Ge$_{2}$S$_{3}$Se (Pm) / HSE / computed band gap 0.85 eV
Nb-Au-Li compound NbAuLi (Cmme), at 6 GPa / GGA-PBEsol / computed band gap 0.00 eV
Zr3S2Se4 (R3), at 1.5 GPa / B1WC / computed band gap 1.11 eV
AsBrSr$_{2}$ (C2/m) / HSE / computed band gap 2.08 eV
Al$_{2}$BInN$_{4}$ (P$\bar{4}$2m), +2% (001) biaxial strain / optB88-vdW / computed band gap 1.81 eV
Cs$_{5}$F$_{4}$FrH$_{2}$ (C2/m) / GGA-PBEsol / computed band gap 2.98 eV
magnesium strontium oxide (Mg$_{2}$SrO$_{3}$) (P$\bar{3}$m1) / HSE / computed band gap 4.80 eV
Ti-Ga-Al compound Ti$_{2}$GaAl$_{3}$ (Cmmm) / MS-B86bl / computed band gap 0.00 eV
B2NAs (P-4m2), at 2.5 GPa / GFN1-xTB (tight binding) / computed band gap 2.07 eV
Pt-Cd-Cu compound Pt$_{2}$CdCu (P4/mmm) / HSE / computed band gap 0.00 eV
F (Cmce) / HSE06+D3 / computed band gap 6.55 eV
gallium aluminum telluride (GaAlTe$_{2}$) (Pnma) / DD-r²SCANH / computed band gap 1.65 eV
BaCaZnSb2 (Cmc21), on the lattice of BaCaZnBi2 / AK13 / computed band gap 0.96 eV
iron nickel copper nitride (FeNi$_{2}$CuN) (P4/mmm) / PBEsol+DMFT / computed band gap 0.00 eV
Cu3Al (R-3m) / HSE / computed band gap 0.00 eV
CdSSeZn (R3m) / HSE / computed band gap 1.65 eV [experiment: Cd0.5Zn0.5S0.5Se0.5 (wurtzite, P63mc): band gap = 2.45 eV (film, 300 K, optical transmission)]
SrY2F8 (C2/m) / HSE / computed band gap 9.41 eV
PdS2Cl6 (P-1), at 4 GPa / HSE06+D3 / computed band gap 2.62 eV
SiTe$_{2}$ (silicon ditelluride) (P2$_{1}$/c) / r²SCAN+D3(BJ) / computed band gap 1.01 eV
La-Zn-Al compound LaZn$_{2}$Al$_{2}$ (P4/mmm), lattice fixed to that of SrZn$_{2}$Al$_{2}$ / HSE / computed band gap 0.00 eV
CHfSiZr (Pmn2$_{1}$) / v2-sregTM / computed band gap 0.00 eV
Ba$_{2}$GeO$_{6}$Zr (P4/mmm), lattice fixed to that of Ba$_{2}$ZrSnO$_{6}$ / B1WC / computed band gap 2.56 eV
HfS$_{3}$SeSn (Cm) / HSE06+D3(BJ) / computed band gap 1.36 eV
4H-zinc monosulfide, uniaxial ε_[11$\bar{2}$0] = +2.4%, ε$_{⊥}$ = 0 / B1WC / computed band gap 3.10 eV [experiment: unstrained ZnS (4H, P63mc): band gap = 3.85 eV]
Mn-Pb-Al compound MnPbAl$_{2}$ (I4/mmm) / HSE / computed band gap 0.00 eV
vanadium germanide (VGe) (P2$_{1}$3), lattice fixed to that of TaGe / r²SCAN-L / computed band gap 0.00 eV
AlAs$_{3}$B$_{4}$N$_{2}$ (R3m) / HSE (remark: doubtful) / computed band gap 0.41 eV
strontium yttrium scandium telluride (SrYScTe$_{4}$) (P2/m), biaxially strained by +2.4% in the (001) plane, cell otherwise fixed / HLE17 / computed band gap 1.24 eV
IrB (iridium monoboride) (P4/nmm) / PBEsol+SOC / computed band gap 0.00 eV
Zn7S2Se2Te3 (C2/m) / GGA-PBEsol / computed band gap 0.00 eV
GaInO$_{3}$ II, -0.8% (11$\bar{2}$0) biaxial strain / DFT-LDA / computed band gap 1.48 eV [experiment: unstrained GaInO3 (β-Ga2O3 type, C2/m): band gap = 3.3 eV (approximate)]
AlBP$_{2}$ (R3m), -1% axial strain in the [0001] direction / r²SCANh / computed band gap 1.42 eV